crystal & space group & system & theory & result & observed \\
\hline
Mg5NiIn & P4/mmm & - & GAM & lowest zone-center optical phonon frequency (negative if imaginary) 106.0 cm^-1 & - \\
NbCo4B2 & Cmmm & no spin & HSE06 & calculated Eg 0.0 eV & - \\
Heusler MnFe2Si & - & - & r2SCAN & net spin moment 1.6 μB/atom & saturation moment per atom 0.55 μB (polycrystal, 3 K, vibrating sample magnetometry) \\
TiRh2Ga & Fm-3m, cubic & - & LDA (VWN) & DOS within ~0.2 eV of EF 0.878 states/eV per atom; average Fermi velocity 2.373 10⁵ m/s & - \\
W6Cu7 & R-3m, rhombohedral & - & HSE06 & calculated Eg 0.0 eV & - \\
Hf3ZrS7Se & P3m1, trigonal & - & PET-OMat-S+D3(BJ) (machine-learned potential) & bulk modulus 41 GPa & - \\
CoGe2 & P42/mnm, tetragonal & biaxial ε∥ = +2%, (001) plane & AM05 & volume per atom 17 Å3/atom & - \\
MgZnCo4S8 & F-43m, cubic & - & WC & calculated Eg 0.6 eV & - \\
K2Ga2O2TeS & Pmm2, orthorhombic & - & PBEsol & DOS within ~0.2 eV of EF 0.156 states/eV per atom & - \\
Cu6SnGe & P4/mmm, tetragonal & - & HSE06 & volume per atom 14 Å3/atom & - \\
C9H5N & P-1 & - & LDA & calculated Eg 2.8 eV & - \\
Ga3AlPAs3 & P3m1, trigonal & - & r2SCAN+D3(BJ) & calculated minimum direct energy gap 1.315 eV & - \\